Sc2WO6 (P42/mnm) / r2SCAN meta-GGA / r2SCAN phonon thermal conductivity in the a direction at room temperature from Boltzmann transport theory: 10.46 W m-1 K-1 / lattice thermal conductivity along the b axis at room temperature (BTE, r2SCAN): 10.46 W m-1 K-1 / c-axis lattice thermal conductivity at room temperature from the Boltzmann transport equation with r2SCAN: 9.48 W m-1 K-1 / Λ_50 at room temperature (phonon BTE, r2SCAN): 52.5 nm / lattice contribution to the thermal conductivity at room temperature (directional average, single isotope per element, r2SCAN + BTE): 10.18 W m-1 K-1 / Γ_4ph/Γ_total of heat-carrying phonons at room temperature (r2SCAN, BTE): 7.3 %
KNbMo2Si6N12 (R32) / r2SCAN meta-GGA / r2SCAN phonon thermal conductivity in the a direction at room temperature from Boltzmann transport theory: 92.34 W m-1 K-1 / lattice thermal conductivity along the b axis at room temperature (BTE, r2SCAN): 92.34 W m-1 K-1 / c-axis lattice thermal conductivity at room temperature from the Boltzmann transport equation with r2SCAN: 1.94 W m-1 K-1 / Λ_50 at room temperature (phonon BTE, r2SCAN): 77.3 nm / lattice contribution to the thermal conductivity at room temperature (directional average, single isotope per element, r2SCAN + BTE): 69.45 W m-1 K-1 / Γ_4ph/Γ_total of heat-carrying phonons at room temperature (r2SCAN, BTE): 5.7 %
4H-AlN (P63mc) / r2SCAN meta-GGA / r2SCAN phonon thermal conductivity in the a direction at room temperature from Boltzmann transport theory: 259.65 W m-1 K-1 / lattice thermal conductivity along the b axis at room temperature (BTE, r2SCAN): 259.65 W m-1 K-1 / c-axis lattice thermal conductivity at room temperature from the Boltzmann transport equation with r2SCAN: 203.41 W m-1 K-1 / Λ_50 at room temperature (phonon BTE, r2SCAN): 185.2 nm / lattice contribution to the thermal conductivity at room temperature (directional average, single isotope per element, r2SCAN + BTE): 241.20 W m-1 K-1 / Γ_4ph/Γ_total of heat-carrying phonons at room temperature (r2SCAN, BTE): 2.0 %; vs experimental value: AlN (wurtzite, P63mc): thermal conductivity = 180 W/(m K) (ceramic), thermal conductivity = 2.5 W/(cm K) (single crystal, 300 K)
SrPt4As6 (C2/c) / r2SCAN meta-GGA / r2SCAN phonon thermal conductivity in the a direction at room temperature from Boltzmann transport theory: 8.89 W m-1 K-1 / lattice thermal conductivity along the b axis at room temperature (BTE, r2SCAN): 10.07 W m-1 K-1 / c-axis lattice thermal conductivity at room temperature from the Boltzmann transport equation with r2SCAN: 8.58 W m-1 K-1 / Λ_50 at room temperature (phonon BTE, r2SCAN): 91.4 nm / lattice contribution to the thermal conductivity at room temperature (directional average, single isotope per element, r2SCAN + BTE): 9.21 W m-1 K-1 / Γ_4ph/Γ_total of heat-carrying phonons at room temperature (r2SCAN, BTE): 4.0 %
TiGe2O6 (C2/c) / r2SCAN meta-GGA / r2SCAN phonon thermal conductivity in the a direction at room temperature from Boltzmann transport theory: 2.65 W m-1 K-1 / lattice thermal conductivity along the b axis at room temperature (BTE, r2SCAN): 2.73 W m-1 K-1 / c-axis lattice thermal conductivity at room temperature from the Boltzmann transport equation with r2SCAN: 4.85 W m-1 K-1 / Λ_50 at room temperature (phonon BTE, r2SCAN): 6.5 nm / lattice contribution to the thermal conductivity at room temperature (directional average, single isotope per element, r2SCAN + BTE): 3.38 W m-1 K-1 / Γ_4ph/Γ_total of heat-carrying phonons at room temperature (r2SCAN, BTE): 29.5 %
pyrite-type SnO2 (Pa-3) / r2SCAN meta-GGA / r2SCAN phonon thermal conductivity in the a direction at room temperature from Boltzmann transport theory: 19.92 W m-1 K-1 / lattice thermal conductivity along the b axis at room temperature (BTE, r2SCAN): 19.92 W m-1 K-1 / c-axis lattice thermal conductivity at room temperature from the Boltzmann transport equation with r2SCAN: 19.92 W m-1 K-1 / Λ_50 at room temperature (phonon BTE, r2SCAN): 47.2 nm / lattice contribution to the thermal conductivity at room temperature (directional average, single isotope per element, r2SCAN + BTE): 20.60 W m-1 K-1 / Γ_4ph/Γ_total of heat-carrying phonons at room temperature (r2SCAN, BTE): 2.3 %; vs experimental value: SnO2 (P42/mnm): thermal conductivity = 98 W/(m K) (along c, 300 K); SnO2 (rutile, P42/mnm): thermal conductivity = 55 W/(m K) (in the basal plane)
La2MgGeO6 (R-3) / r2SCAN meta-GGA / r2SCAN phonon thermal conductivity in the a direction at room temperature from Boltzmann transport theory: 2.63 W m-1 K-1 / lattice thermal conductivity along the b axis at room temperature (BTE, r2SCAN): 2.63 W m-1 K-1 / c-axis lattice thermal conductivity at room temperature from the Boltzmann transport equation with r2SCAN: 3.69 W m-1 K-1 / Λ_50 at room temperature (phonon BTE, r2SCAN): 5.7 nm / lattice contribution to the thermal conductivity at room temperature (directional average, single isotope per element, r2SCAN + BTE): 3.01 W m-1 K-1 / Γ_4ph/Γ_total of heat-carrying phonons at room temperature (r2SCAN, BTE): 15.5 %
CuAlSi2As4 (Pc) / r2SCAN meta-GGA / r2SCAN phonon thermal conductivity in the a direction at room temperature from Boltzmann transport theory: 25.34 W m-1 K-1 / lattice thermal conductivity along the b axis at room temperature (BTE, r2SCAN): 23.84 W m-1 K-1 / c-axis lattice thermal conductivity at room temperature from the Boltzmann transport equation with r2SCAN: 26.09 W m-1 K-1 / Λ_50 at room temperature (phonon BTE, r2SCAN): 362.7 nm / lattice contribution to the thermal conductivity at room temperature (directional average, single isotope per element, r2SCAN + BTE): 25.35 W m-1 K-1 / Γ_4ph/Γ_total of heat-carrying phonons at room temperature (r2SCAN, BTE): 10.6 %
ZnSb2 (I4122) / r²SCAN+rVV10 (remark: without scattering by electrons) / r2SCAN phonon thermal conductivity in the a direction at room temperature from Boltzmann transport theory: 1.96 W m-1 K-1 / lattice thermal conductivity along the b axis at room temperature (BTE, r2SCAN): 1.96 W m-1 K-1 / c-axis lattice thermal conductivity at room temperature from the Boltzmann transport equation with r2SCAN: 2.67 W m-1 K-1 / lattice contribution to the thermal conductivity at room temperature (directional average, single isotope per element, r2SCAN + BTE): 2.21 W m-1 K-1 / largest eigenvalue of κ_lat (r2SCAN, phonon BTE, T = 300 K): 2.67 W m-1 K-1
Mn2Ga2S5 (P-3m1) / r²SCAN+rVV10 (remark: without scattering by spins) / r2SCAN phonon thermal conductivity in the a direction at room temperature from Boltzmann transport theory: 6.97 W m-1 K-1 / lattice thermal conductivity along the b axis at room temperature (BTE, r2SCAN): 6.97 W m-1 K-1 / c-axis lattice thermal conductivity at room temperature from the Boltzmann transport equation with r2SCAN: 1.14 W m-1 K-1 / lattice contribution to the thermal conductivity at room temperature (directional average, single isotope per element, r2SCAN + BTE): 5.09 W m-1 K-1 / maximum over directions of the lattice thermal conductivity (LTC) at room temperature using r²SCAN with a dispersion correction: 7.0 W m-1 K-1
Cd5Se4S (P3m1) / r²SCAN+rVV10 / r2SCAN phonon thermal conductivity in the a direction at room temperature from Boltzmann transport theory: 4.78 W m-1 K-1 / lattice thermal conductivity along the b axis at room temperature (BTE, r2SCAN): 4.78 W m-1 K-1 / c-axis lattice thermal conductivity at room temperature from the Boltzmann transport equation with r2SCAN: 3.84 W m-1 K-1 / Λ_50 at room temperature (phonon BTE, r2SCAN): 94.0 nm / lattice contribution to the thermal conductivity at room temperature (directional average, single isotope per element, r2SCAN + BTE): 4.56 W m-1 K-1 / Γ_4ph/Γ_total of heat-carrying phonons at room temperature (r2SCAN, BTE): 40.7 %
NaGa3N3H (Cmc21) / r2SCAN meta-GGA / r2SCAN phonon thermal conductivity in the a direction at room temperature from Boltzmann transport theory: 20.44 W m-1 K-1 / lattice thermal conductivity along the b axis at room temperature (BTE, r2SCAN): 1.95 W m-1 K-1 / c-axis lattice thermal conductivity at room temperature from the Boltzmann transport equation with r2SCAN: 18.33 W m-1 K-1 / Λ_50 at room temperature (phonon BTE, r2SCAN): 36.9 nm / lattice contribution to the thermal conductivity at room temperature (directional average, single isotope per element, r2SCAN + BTE): 13.89 W m-1 K-1 / Γ_4ph/Γ_total of heat-carrying phonons at room temperature (r2SCAN, BTE): 10.7 %
CdZnSbAs (P21/c) / r2SCAN meta-GGA (remark: without scattering by electrons) / r2SCAN phonon thermal conductivity in the a direction at room temperature from Boltzmann transport theory: 1.44 W m-1 K-1 / lattice thermal conductivity along the b axis at room temperature (BTE, r2SCAN): 1.02 W m-1 K-1 / c-axis lattice thermal conductivity at room temperature from the Boltzmann transport equation with r2SCAN: 1.40 W m-1 K-1 / lattice contribution to the thermal conductivity at room temperature (directional average, single isotope per element, r2SCAN + BTE): 1.29 W m-1 K-1 / largest eigenvalue of κ_lat (r2SCAN, phonon BTE, T = 300 K): 1.46 W m-1 K-1
Si8BC8P (P3m1) / r²SCAN+rVV10 (remark: without scattering by electrons) / r2SCAN phonon thermal conductivity in the a direction at room temperature from Boltzmann transport theory: 375.61 W m-1 K-1 / lattice thermal conductivity along the b axis at room temperature (BTE, r2SCAN): 375.61 W m-1 K-1 / c-axis lattice thermal conductivity at room temperature from the Boltzmann transport equation with r2SCAN: 263.79 W m-1 K-1 / lattice contribution to the thermal conductivity at room temperature (directional average, single isotope per element, r2SCAN + BTE): 380.54 W m-1 K-1 / largest eigenvalue of κ_lat (r2SCAN, phonon BTE, T = 300 K): 375.61 W m-1 K-1
Ca2Si5N8 (Cc) / r2SCAN meta-GGA / r2SCAN phonon thermal conductivity in the a direction at room temperature from Boltzmann transport theory: 7.00 W m-1 K-1 / lattice thermal conductivity along the b axis at room temperature (BTE, r2SCAN): 4.45 W m-1 K-1 / c-axis lattice thermal conductivity at room temperature from the Boltzmann transport equation with r2SCAN: 7.51 W m-1 K-1 / Λ_50 at room temperature (phonon BTE, r2SCAN): 69.1 nm / lattice contribution to the thermal conductivity at room temperature (directional average, single isotope per element, r2SCAN + BTE): 6.30 W m-1 K-1 / Γ_4ph/Γ_total of heat-carrying phonons at room temperature (r2SCAN, BTE): 8.2 %
Sr2EuMgSi2O8 (P-1) / r2SCAN meta-GGA (remark: without scattering by spins) / r2SCAN phonon thermal conductivity in the a direction at room temperature from Boltzmann transport theory: 1.93 W m-1 K-1 / lattice thermal conductivity along the b axis at room temperature (BTE, r2SCAN): 1.98 W m-1 K-1 / c-axis lattice thermal conductivity at room temperature from the Boltzmann transport equation with r2SCAN: 1.55 W m-1 K-1 / lattice contribution to the thermal conductivity at room temperature (directional average, single isotope per element, r2SCAN + BTE): 1.81 W m-1 K-1 / largest eigenvalue of κ_lat (r2SCAN, phonon BTE, T = 300 K): 2.00 W m-1 K-1
Ca6FeN5 (C2) / r2SCAN meta-GGA (remark: without scattering by spins) / r2SCAN phonon thermal conductivity in the a direction at room temperature from Boltzmann transport theory: 2.45 W m-1 K-1 / lattice thermal conductivity along the b axis at room temperature (BTE, r2SCAN): 2.81 W m-1 K-1 / c-axis lattice thermal conductivity at room temperature from the Boltzmann transport equation with r2SCAN: 2.79 W m-1 K-1 / lattice contribution to the thermal conductivity at room temperature (directional average, single isotope per element, r2SCAN + BTE): 2.62 W m-1 K-1 / largest eigenvalue of κ_lat (r2SCAN, phonon BTE, T = 300 K): 3.10 W m-1 K-1
Cs3Al3OSe4S (P21/c) / r2SCAN meta-GGA / r2SCAN phonon thermal conductivity in the a direction at room temperature from Boltzmann transport theory: 0.25 W m-1 K-1 / lattice thermal conductivity along the b axis at room temperature (BTE, r2SCAN): 0.40 W m-1 K-1 / c-axis lattice thermal conductivity at room temperature from the Boltzmann transport equation with r2SCAN: 0.56 W m-1 K-1 / Λ_50 at room temperature (phonon BTE, r2SCAN): 1.1 nm / lattice contribution to the thermal conductivity at room temperature (directional average, single isotope per element, r2SCAN + BTE): 0.38 W m-1 K-1 / Γ_4ph/Γ_total of heat-carrying phonons at room temperature (r2SCAN, BTE): 18.0 %
ZrSn2Se4 (C2/m) / r²SCAN+rVV10 / r2SCAN phonon thermal conductivity in the a direction at room temperature from Boltzmann transport theory: 0.82 W m-1 K-1 / lattice thermal conductivity along the b axis at room temperature (BTE, r2SCAN): 3.45 W m-1 K-1 / c-axis lattice thermal conductivity at room temperature from the Boltzmann transport equation with r2SCAN: 0.68 W m-1 K-1 / Λ_50 at room temperature (phonon BTE, r2SCAN): 15.0 nm / lattice contribution to the thermal conductivity at room temperature (directional average, single isotope per element, r2SCAN + BTE): 1.69 W m-1 K-1 / Γ_4ph/Γ_total of heat-carrying phonons at room temperature (r2SCAN, BTE): 11.7 %
Sn2GeTe3 (P31) / r2SCAN meta-GGA / r2SCAN phonon thermal conductivity in the a direction at room temperature from Boltzmann transport theory: 1.30 W m-1 K-1 / lattice thermal conductivity along the b axis at room temperature (BTE, r2SCAN): 1.30 W m-1 K-1 / c-axis lattice thermal conductivity at room temperature from the Boltzmann transport equation with r2SCAN: 0.83 W m-1 K-1 / Λ_50 at room temperature (phonon BTE, r2SCAN): 15.1 nm / lattice contribution to the thermal conductivity at room temperature (directional average, single isotope per element, r2SCAN + BTE): 1.15 W m-1 K-1 / Γ_4ph/Γ_total of heat-carrying phonons at room temperature (r2SCAN, BTE): 11.7 %
Li2ScMgSnSb (P3m1) / r2SCAN meta-GGA (remark: without scattering by electrons; metallic, and in good metals electrons carry most of the heat; the lattice part leaves out scattering by electrons, so may be too high) / r2SCAN phonon thermal conductivity in the a direction at room temperature from Boltzmann transport theory: 2.12 W m-1 K-1 / lattice thermal conductivity along the b axis at room temperature (BTE, r2SCAN): 2.12 W m-1 K-1 / c-axis lattice thermal conductivity at room temperature from the Boltzmann transport equation with r2SCAN: 2.05 W m-1 K-1 / lattice contribution to the thermal conductivity at room temperature (directional average, single isotope per element, r2SCAN + BTE): 2.11 W m-1 K-1 / largest eigenvalue of κ_lat (r2SCAN, phonon BTE, T = 300 K): 2.12 W m-1 K-1
Al2CS (I-42d) / r2SCAN meta-GGA / r2SCAN phonon thermal conductivity in the a direction at room temperature from Boltzmann transport theory: 62.20 W m-1 K-1 / lattice thermal conductivity along the b axis at room temperature (BTE, r2SCAN): 62.20 W m-1 K-1 / c-axis lattice thermal conductivity at room temperature from the Boltzmann transport equation with r2SCAN: 69.46 W m-1 K-1 / Λ_50 at room temperature (phonon BTE, r2SCAN): 129.7 nm / lattice contribution to the thermal conductivity at room temperature (directional average, single isotope per element, r2SCAN + BTE): 65.80 W m-1 K-1 / Γ_4ph/Γ_total of heat-carrying phonons at room temperature (r2SCAN, BTE): 5.3 %
Zn2GeSiP4 (I-4) / r2SCAN meta-GGA / r2SCAN phonon thermal conductivity in the a direction at room temperature from Boltzmann transport theory: 31.26 W m-1 K-1 / lattice thermal conductivity along the b axis at room temperature (BTE, r2SCAN): 31.26 W m-1 K-1 / c-axis lattice thermal conductivity at room temperature from the Boltzmann transport equation with r2SCAN: 29.44 W m-1 K-1 / Λ_50 at room temperature (phonon BTE, r2SCAN): 644.9 nm / lattice contribution to the thermal conductivity at room temperature (directional average, single isotope per element, r2SCAN + BTE): 31.90 W m-1 K-1 / Γ_4ph/Γ_total of heat-carrying phonons at room temperature (r2SCAN, BTE): 6.2 %
BeTe (P63mc) / r²SCAN+rVV10 / r2SCAN phonon thermal conductivity in the a direction at room temperature from Boltzmann transport theory: 62.25 W m-1 K-1 / lattice thermal conductivity along the b axis at room temperature (BTE, r2SCAN): 62.25 W m-1 K-1 / c-axis lattice thermal conductivity at room temperature from the Boltzmann transport equation with r2SCAN: 38.79 W m-1 K-1 / Λ_50 at room temperature (phonon BTE, r2SCAN): 148.7 nm / lattice contribution to the thermal conductivity at room temperature (directional average, single isotope per element, r2SCAN + BTE): 102.98 W m-1 K-1 / Γ_4ph/Γ_total of heat-carrying phonons at room temperature (r2SCAN, BTE): 10.3 %
ZnGeAs2 (P-42c) / r2SCAN meta-GGA (remark: without scattering by electrons) / r2SCAN phonon thermal conductivity in the a direction at room temperature from Boltzmann transport theory: 19.43 W m-1 K-1 / lattice thermal conductivity along the b axis at room temperature (BTE, r2SCAN): 19.43 W m-1 K-1 / c-axis lattice thermal conductivity at room temperature from the Boltzmann transport equation with r2SCAN: 20.30 W m-1 K-1 / lattice contribution to the thermal conductivity at room temperature (directional average, single isotope per element, r2SCAN + BTE): 20.40 W m-1 K-1 / largest eigenvalue of κ_lat (r2SCAN, phonon BTE, T = 300 K): 20.30 W m-1 K-1; vs experimental value: ZnGeAs2 (chalcopyrite, I-42d): thermal conductivity = 0.114 W/(cm K)
MgBe2Cl6 (I-42d) / r2SCAN meta-GGA / r2SCAN phonon thermal conductivity in the a direction at room temperature from Boltzmann transport theory: 1.26 W m-1 K-1 / lattice thermal conductivity along the b axis at room temperature (BTE, r2SCAN): 1.26 W m-1 K-1 / c-axis lattice thermal conductivity at room temperature from the Boltzmann transport equation with r2SCAN: 1.13 W m-1 K-1 / Λ_50 at room temperature (phonon BTE, r2SCAN): 8.7 nm / lattice contribution to the thermal conductivity at room temperature (directional average, single isotope per element, r2SCAN + BTE): 1.23 W m-1 K-1 / Γ_4ph/Γ_total of heat-carrying phonons at room temperature (r2SCAN, BTE): 27.0 %
ZnTeO4 (P2/c) / r2SCAN meta-GGA / r2SCAN phonon thermal conductivity in the a direction at room temperature from Boltzmann transport theory: 6.33 W m-1 K-1 / lattice thermal conductivity along the b axis at room temperature (BTE, r2SCAN): 5.39 W m-1 K-1 / c-axis lattice thermal conductivity at room temperature from the Boltzmann transport equation with r2SCAN: 6.96 W m-1 K-1 / Λ_50 at room temperature (phonon BTE, r2SCAN): 29.2 nm / lattice contribution to the thermal conductivity at room temperature (directional average, single isotope per element, r2SCAN + BTE): 6.36 W m-1 K-1 / Γ_4ph/Γ_total of heat-carrying phonons at room temperature (r2SCAN, BTE): 9.3 %
KAsS2 (Cc) / r²SCAN+rVV10 / r2SCAN phonon thermal conductivity in the a direction at room temperature from Boltzmann transport theory: 0.78 W m-1 K-1 / lattice thermal conductivity along the b axis at room temperature (BTE, r2SCAN): 0.67 W m-1 K-1 / c-axis lattice thermal conductivity at room temperature from the Boltzmann transport equation with r2SCAN: 0.99 W m-1 K-1 / Λ_50 at room temperature (phonon BTE, r2SCAN): 10.1 nm / lattice contribution to the thermal conductivity at room temperature (directional average, single isotope per element, r2SCAN + BTE): 0.86 W m-1 K-1 / Γ_4ph/Γ_total of heat-carrying phonons at room temperature (r2SCAN, BTE): 11.6 %
CaAs2O6 (C2/c) / r2SCAN meta-GGA / r2SCAN phonon thermal conductivity in the a direction at room temperature from Boltzmann transport theory: 1.96 W m-1 K-1 / lattice thermal conductivity along the b axis at room temperature (BTE, r2SCAN): 1.57 W m-1 K-1 / c-axis lattice thermal conductivity at room temperature from the Boltzmann transport equation with r2SCAN: 3.54 W m-1 K-1 / Λ_50 at room temperature (phonon BTE, r2SCAN): 4.2 nm / lattice contribution to the thermal conductivity at room temperature (directional average, single isotope per element, r2SCAN + BTE): 2.29 W m-1 K-1 / Γ_4ph/Γ_total of heat-carrying phonons at room temperature (r2SCAN, BTE): 29.9 %
Y3ONS2 (C2/m) / r2SCAN meta-GGA / r2SCAN phonon thermal conductivity in the a direction at room temperature from Boltzmann transport theory: 6.59 W m-1 K-1 / lattice thermal conductivity along the b axis at room temperature (BTE, r2SCAN): 11.07 W m-1 K-1 / c-axis lattice thermal conductivity at room temperature from the Boltzmann transport equation with r2SCAN: 5.22 W m-1 K-1 / Λ_50 at room temperature (phonon BTE, r2SCAN): 54.8 nm / lattice contribution to the thermal conductivity at room temperature (directional average, single isotope per element, r2SCAN + BTE): 7.65 W m-1 K-1 / Γ_4ph/Γ_total of heat-carrying phonons at room temperature (r2SCAN, BTE): 6.8 %
SnGeSeS (P21/m) / r²SCAN+rVV10 / r2SCAN phonon thermal conductivity in the a direction at room temperature from Boltzmann transport theory: 2.15 W m-1 K-1 / lattice thermal conductivity along the b axis at room temperature (BTE, r2SCAN): 5.85 W m-1 K-1 / c-axis lattice thermal conductivity at room temperature from the Boltzmann transport equation with r2SCAN: 1.02 W m-1 K-1 / Λ_50 at room temperature (phonon BTE, r2SCAN): 20.0 nm / lattice contribution to the thermal conductivity at room temperature (directional average, single isotope per element, r2SCAN + BTE): 3.09 W m-1 K-1 / Γ_4ph/Γ_total of heat-carrying phonons at room temperature (r2SCAN, BTE): 10.3 %
NiPtS2Cl2 (R-3m) / r²SCAN+rVV10 (remark: without scattering by spins) / r2SCAN phonon thermal conductivity in the a direction at room temperature from Boltzmann transport theory: 42.38 W m-1 K-1 / lattice thermal conductivity along the b axis at room temperature (BTE, r2SCAN): 42.38 W m-1 K-1 / c-axis lattice thermal conductivity at room temperature from the Boltzmann transport equation with r2SCAN: 1.01 W m-1 K-1 / lattice contribution to the thermal conductivity at room temperature (directional average, single isotope per element, r2SCAN + BTE): 29.71 W m-1 K-1 / maximum over directions of the lattice thermal conductivity (LTC) at room temperature using r²SCAN with a dispersion correction: 42.4 W m-1 K-1